Simulation summary

Pb2 S1 Se1 (P4/mmm, no. 123), -0.75% biaxial strain in the (001) plane by r²SCAN => a-axis lattice constant 4.269 angstrom, lattice constant c 6.089 angstrom, D_calc 7.863 g/cc, ⟨dNN⟩ 3.019 angstrom, smallest first-neighbour distance of sulfur 3.019 angstrom, distance from S to its farthest first-shell neighbor 3.045 angstrom
YScTe4 (C2/c) by r²SCAN => a-axis lattice constant 7.058 angstrom, b-axis length 14.29 angstrom, lattice constant c 7.522 angstrom, D_calc 5.996 g/cc, ⟨dNN⟩ 2.942 angstrom, cell angle beta (conventional cell) 109.8 deg
Al1 Pd8 (I4/mmm, no. 139), at 1.5 GPa by r²SCAN => a-axis lattice constant 8.257 angstrom, lattice constant c 3.865 angstrom, D_calc 11.07 g/cc, ⟨dNN⟩ 2.711 angstrom, smallest first-neighbour distance of palladium 2.698 angstrom, distance from Pd to its farthest first-shell neighbor 2.812 angstrom
brookite TiO₂, -0.75% biaxial strain in the (001) plane by r²SCAN => a-axis lattice constant 5.111 angstrom, b-axis length 9.126 angstrom, lattice constant c 5.499 angstrom, D_calc 4.136 g/cc, ⟨dNN⟩ 1.883 angstrom, smallest first-neighbour distance of titanium 1.868 angstrom [measured: TiO2 (Pbca): a = 5.138 Å (single crystal, 298 K, single-crystal X-ray diffraction, on the paper's own axes); unstrained TiO2 (brookite, Pbca): density 4.14 g/cm³ (specific gravity of mineral)]
Cs3 H3 Mo1 O3 (R3, no. 146) by HSE06 => a-axis lattice constant 6.652 angstrom, lattice constant c 16.24 angstrom, D_calc 4.370 g/cc, ⟨dNN⟩ 2.167 angstrom, smallest first-neighbour distance of cesium 2.916 angstrom, distance from Cs to its farthest first-shell neighbor 3.212 angstrom
C30H36Br2N2S4 (P-1) by HSE06+D3 (remark: doubtful: two programs disagree under rVV10) => a-axis lattice constant 4.565 angstrom
F1 In1 Se1 (C2/m, no. 12) by r²SCAN+D3(BJ) (remark: doubtful: two programs disagree under rev-vdW-DF2) => a-axis lattice constant 12.08 angstrom
In5AlN4P2 (P3m1) by r²SCAN => a-axis lattice constant 3.659 angstrom, lattice constant c 18.29 angstrom, D_calc 5.631 g/cc, ⟨dNN⟩ 2.169 angstrom, smallest first-neighbour distance of nitrogen 1.854 angstrom, distance from N to its farthest first-shell neighbor 2.214 angstrom
Nb2AuC (P63/mmc), +1% biaxial strain in the (11-20) plane by r²SCAN => a-axis lattice constant 3.179 angstrom, lattice constant c 13.96 angstrom, D_calc 10.83 g/cc, ⟨dNN⟩ 2.366 angstrom, smallest first-neighbour distance of niobium 2.176 angstrom, distance from Nb to its farthest first-shell neighbor 2.193 angstrom [measured: unstrained Nb2AuC (P63/mmc): a = 3.175, c = 14.062 Å (powder, X-ray diffraction)]
Ag1 Au1 Br4 (C2/m, no. 12) by r²SCAN+D3(BJ) => a-axis lattice constant 7.780 angstrom, lattice constant c 7.722 angstrom, D_calc 5.755 g/cc, ⟨dNN⟩ 2.506 angstrom, cell angle beta (conventional cell) 119.8 deg
Se (R3̄m, no. 166), at 1.5 GPa by r²SCAN+D3(BJ) => a-axis lattice constant 3.373 angstrom, lattice constant c 14.96 angstrom, D_calc 5.337 g/cc, ⟨dNN⟩ 2.155 angstrom, avg. 1NN shell distance (Se site) 2.155 angstrom [measured: Se (phase not stated) at ambient pressure: density 4.79 g/cm³ (given as specific gravity)]
Nb1 V5 (P3̄m1, no. 164) by r²SCAN => a-axis lattice constant 4.307 angstrom, lattice constant c 5.267 angstrom, D_calc 6.821 g/cc, ⟨dNN⟩ 2.557 angstrom
Al1 Cu6 (R3̄, no. 148) by r²SCAN => a-axis lattice constant 10.70 angstrom, lattice constant c 2.527 angstrom, D_calc 8.123 g/cc, ⟨dNN⟩ 2.467 angstrom
Pb5 S5 Se1 Sn1 (P3m1, no. 156) by PBEsol => a-axis lattice constant 4.175 angstrom, lattice constant c 20.48 angstrom, D_calc 7.487 g/cc, ⟨dNN⟩ 2.930 angstrom
scheelite-type CaMoO4 (I41/a), at 2 GPa by HSE06 => a-axis lattice constant 5.210 angstrom, lattice constant c 11.35 angstrom, D_calc 4.313 g/cc, ⟨dNN⟩ 1.876 angstrom, smallest first-neighbour distance of oxygen 1.763 angstrom, distance from O to its farthest first-shell neighbor 1.763 angstrom [measured: CaMoO4 (powellite, I41/a) at ambient pressure: density 4.23 g/cm³; CaMoO4 (scheelite, I41/a) at ambient pressure: a = 5.226, c = 11.43 Å (298 K, X-ray diffraction)]
Cd4 Hg1 Se2 Te3 (R3m, no. 160), at 1 GPa by HSE06 => a-axis lattice constant 4.493 angstrom, lattice constant c 55.01 angstrom, D_calc 6.169 g/cc, ⟨dNN⟩ 2.717 angstrom, smallest first-neighbour distance of selenium 2.646 angstrom, distance from Se to its farthest first-shell neighbor 2.702 angstrom
YAuSTe (R-3m) by r²SCAN+rVV10 => a-axis lattice constant 4.493 angstrom, lattice constant c 36.48 angstrom, D_calc 6.962 g/cc, ⟨dNN⟩ 2.702 angstrom
RhN2 (Pnnm), +1.6% uniaxial strain along [010] by r²SCAN => a-axis lattice constant 4.005 angstrom, b-axis length 4.946 angstrom, lattice constant c 2.818 angstrom, D_calc 7.791 g/cc, ⟨dNN⟩ 1.571 angstrom, smallest first-neighbour distance of nitrogen 1.304 angstrom [measured: RhN2 (Pnnm): a = 3.982, b = 4.858, c = 2.834 Å (on the paper's own axes)]
Ge2 Ir2 U1 (I4/mmm, no. 139), +1% biaxial strain in the (001) plane by PBEsol (remark: not the ground state) => a-axis lattice constant 4.104 angstrom, lattice constant c 10.25 angstrom, D_calc 14.77 g/cc, ⟨dNN⟩ 2.577 angstrom, smallest first-neighbour distance of germanium 2.412 angstrom, distance from Ge to its farthest first-shell neighbor 2.460 angstrom
UOsGa5 (P4/mmm) by PBEsol => a-axis lattice constant 4.325 angstrom, lattice constant c 6.610 angstrom, D_calc 10.43 g/cc, ⟨dNN⟩ 2.649 angstrom, smallest first-neighbour distance of gallium 2.535 angstrom, distance from Ga to its farthest first-shell neighbor 3.058 angstrom [measured: a = 4.318, c = 6.813 Å (HoGa5Co type)]
B7 N5 P2 (I4̄m2, no. 119) by r²SCAN => a-axis lattice constant 2.749 angstrom, lattice constant c 27.37 angstrom, D_calc 3.333 g/cc, ⟨dNN⟩ 1.659 angstrom
Mg2Cd5Te7 (R3m), +0.75% biaxial strain in the (0001) plane by HSE06 => a-axis lattice constant 4.657 angstrom, lattice constant c 78.63 angstrom, D_calc 5.072 g/cc, ⟨dNN⟩ 2.828 angstrom, smallest first-neighbour distance of cadmium 2.842 angstrom, distance from Cd to its farthest first-shell neighbor 2.849 angstrom
Nb1 Pd1 Si1 (Pnma, no. 62) by r²SCAN => a-axis lattice constant 6.464 angstrom, b-axis length 3.752 angstrom, lattice constant c 7.451 angstrom, D_calc 8.358 g/cc, ⟨dNN⟩ 2.509 angstrom, smallest first-neighbour distance of silicon 2.418 angstrom [measured: a = 6.43, b = 3.767, c = 7.444 Å (Guinier powder X-ray diffraction, on the paper's own axes)]
C₁₈H₁₂N₄ (P1̄, no. 2), at 1 GPa by r²SCAN+D3(BJ) => a-axis lattice constant 6.280 angstrom, b-axis length 7.299 angstrom, lattice constant c 7.808 angstrom, D_calc 1.420 g/cc, ⟨dNN⟩ 1.140 angstrom, smallest first-neighbour distance of carbon 1.080 angstrom [measured: C18H12N4 (P-1): a = 6.389, b = 7.608, c = 8.311 Å (single crystal, 295 K, single-crystal X-ray diffraction, on the paper's own axes)]
In2O3 (Cmc21), +1.5% biaxial strain in the (001) plane by HSE06 => a-axis lattice constant 11.34 angstrom, b-axis length 6.339 angstrom, lattice constant c 5.549 angstrom, D_calc 4.624 g/cc, ⟨dNN⟩ 2.007 angstrom, smallest first-neighbour distance of oxygen 1.975 angstrom [measured: unstrained In2O3 (phase not stated): density 7.179 g/cm³ (cubic)]
Pb2 Se1 Te3 Zn2 (P4̄m2, no. 115), at 1.5 GPa by r²SCAN => a-axis lattice constant 4.314 angstrom, lattice constant c 14.32 angstrom, D_calc 6.275 g/cc, ⟨dNN⟩ 2.746 angstrom, smallest first-neighbour distance of tellurium 2.625 angstrom, distance from Te to its farthest first-shell neighbor 3.070 angstrom
Pd1 S6 Ta2 (C2/m, no. 12), +0.75% biaxial strain in the (001) plane by r²SCAN+D3(BJ) => a-axis lattice constant 11.92 angstrom, b-axis length 3.301 angstrom, lattice constant c 9.970 angstrom, D_calc 6.212 g/cc, ⟨dNN⟩ 2.401 angstrom, smallest first-neighbour distance of tantalum 2.484 angstrom [measured: Pd1 S6 Ta2 (C2/m): a = 11.787, b = 3.272, c = 9.971 Å (diffraction, on the paper's own axes)]
Bi1 Pd2 Te1 (P6̄m2, no. 187), -2.4% uniaxial strain along [1-100] by r²SCAN => a-axis lattice constant 4.186 angstrom, lattice constant c 5.716 angstrom, D_calc 10.32 g/cc, ⟨dNN⟩ 2.814 angstrom, smallest first-neighbour distance of tellurium 2.813 angstrom, distance from Te to its farthest first-shell neighbor 2.831 angstrom
Re3Se4Te2 (P3m1), at 3 GPa by r²SCAN+D3(BJ) => a-axis lattice constant 3.389 angstrom, lattice constant c 19.40 angstrom, D_calc 9.718 g/cc, ⟨dNN⟩ 2.560 angstrom, average of the 6 shortest interatomic distances from the Re site 2.561 angstrom
C31H19N3 (Cc), -1% biaxial strain in the (001) plane by rVV10 => a-axis lattice constant 16.39 angstrom, b-axis length 13.90 angstrom, lattice constant c 9.244 angstrom, D_calc 1.372 g/cc, ⟨dNN⟩ 1.169 angstrom, smallest first-neighbour distance of nitrogen 1.166 angstrom
CrB-type TaB, -0.5% biaxial strain in the (001) plane by r²SCAN => a-axis lattice constant 3.265 angstrom, b-axis length 8.649 angstrom, lattice constant c 3.166 angstrom, D_calc 14.24 g/cc, ⟨dNN⟩ 2.143 angstrom, smallest first-neighbour distance of tantalum 2.391 angstrom [measured: TaB (Cmcm): a = 3.275, b = 8.66, c = 3.153 Å (on the paper's own axes); unstrained TaB (orthorhombic, Cmcm): density 14.19 g/cm³ (theoretical density from lattice)]
Pd6CoAl2 (Fmmm), -1% biaxial strain in the (001) plane by PBEsol => a-axis lattice constant 3.946 angstrom, b-axis length 10.30 angstrom, lattice constant c 12.18 angstrom, D_calc 10.08 g/cc, ⟨dNN⟩ 2.527 angstrom, smallest first-neighbour distance of aluminum 2.521 angstrom